Calculated properties

## orthorhombic Ca2BiGaS5 in Cmc21, pressurized to 6 GPa
HSE results
theoretical smallest direct gap: 2.770 eV

## orthorhombic In3GaAl2P6 in C222
HSE results
theoretical smallest direct gap: 2.283 eV

## tetragonal AgPbSeF in P4/nmm, biaxial ε∥ = +2%, (001) plane
HSE results
theoretical smallest direct gap: 2.363 eV
energy relative to the unstrained cell: 3.791 meV/atom
mean in-plane stress, positive in tension: 1.558 GPa

## α-tin(II) selenide, +1.5% axial strain in the [001] direction
TASK results
theoretical smallest direct gap: 1.846 eV
lab value: unstrained SnSe (orthorhombic layered, Pnma): smallest direct gap = 1.06 eV (single crystal, 300 K, spectroscopic ellipsometry)

## In2Al3P4Sb in Imm2, on the lattice of In2Al3As4Sb
r²SCAN results
theoretical smallest direct gap: 1.062 eV

## SbAl7P2As6 in Pm
HLE17 results
theoretical smallest direct gap: 0.884 eV

## rhombohedral Sr2SiGeH12 in R-3m
HSE results
theoretical smallest direct gap: 3.301 eV
hole mass (harmonic mean over directions): 0.730 m_e

## rhombohedral CIn4Cl6O in R3m
HSE results
theoretical smallest direct gap: 2.933 eV

## alpha-zinc pyrovanadate
HSE12s results
theoretical smallest direct gap: 4.483 eV

## orthorhombic Cd3ZnS2Te2 in Pmm2
PBE0 results
theoretical smallest direct gap: 2.179 eV

## monoclinic Mg4Zn3CdTe8 in C2
HSE results
theoretical smallest direct gap: 2.580 eV

## Ge2Bi2Te5, sheet
HSE results
theoretical smallest direct gap: 1.282 eV

## tetragonal magnesium germanium diarsenide in I-42d, pressurized to 1 GPa
WC results
theoretical smallest direct gap: 0.615 eV

## YScTa2O8 in I-4, on the lattice of YLuTa2O8
r²SCAN results
theoretical smallest direct gap: 4.475 eV

## rhombohedral B5AlN4P2 in R3, +1% (0001) biaxial strain, out-of-plane dimension fixed
GGA-PBEsol results
theoretical smallest direct gap: 2.374 eV

## CdTiN2 in P3m1
DD-r2SCANH results
theoretical smallest direct gap: 1.496 eV

## Rb2MgCl2Br2 in I4/mmm
DD-r2SCANH results
theoretical smallest direct gap: 7.604 eV

## tetragonal SrLiSeF in P4/nmm
LC-ωPBE results
theoretical smallest direct gap: 8.920 eV

## monoclinic Zn3CdHgSeTe4 in Pm, -1.5% axial strain in the [010] direction
OFR2 results
remark: doubtful: the gap is so narrow that the bands may be crossed or inverted
theoretical smallest direct gap: 0.073 eV

## rhombohedral K4HgP2 in R-3m, biaxial ε∥ = +0.5%, (11-20) plane
HSE06@PBE results
theoretical smallest direct gap: 1.629 eV

## tetragonal In4AlP3Sb2 in I-4m2
AM05 results
theoretical smallest direct gap: 0.266 eV

## monoclinic BaScAgSe3 in P21/m, biaxial ε∥ = +0.8%, (001) plane
TASK results
theoretical smallest direct gap: 1.610 eV

## monoclinic C2N4O4Te3 in C2/c, -1.2% axial strain in the [010] direction
r²SCAN results
theoretical smallest direct gap: 0.866 eV

## rhombohedral yttrium oxide iodide in R-3m, biaxial ε∥ = +2.4%, (0001) plane
r2SCAN+rVV10 results
theoretical smallest direct gap: 2.927 eV

## triclinic CsIBr6 in P-1
HSE results
theoretical smallest direct gap: 2.790 eV

## tetragonal digallium trisulfide in I41md
mTASK results
theoretical smallest direct gap: 4.341 eV
lab value: Ga2S3 (α, monoclinic, Cc): optical gap = 3.44 eV

## rhombohedral cadmium(II) sulfide in R-3m
M06-SX results
theoretical smallest direct gap: 2.099 eV
lab value: CdS (P63mc): band gap = 2.4 eV (bulk)

## HfOI2 in R3m
PBE0 results
theoretical smallest direct gap: 2.525 eV
median energy of the optical transitions: 6.814 eV

## monoclinic Ag2YAsO4 in P2/m
LAK results
theoretical smallest direct gap: 0.891 eV

## monoclinic PbCd2ZnSe4 in Cm, biaxial ε∥ = +1.6%, (010) plane
rSCAN results
theoretical smallest direct gap: 1.337 eV

## monoclinic Mg2Cd8S6TeSe3 in Pm
HSEsol results
theoretical smallest direct gap: 1.553 eV

## monoclinic HfSnPt2S8 in C2/m, same cell size and shape as HfSnPt2Se8
r2SCAN+rVV10 results
remark: doubtful: the gap is so narrow that the bands may be crossed or inverted
theoretical smallest direct gap: 0.668 eV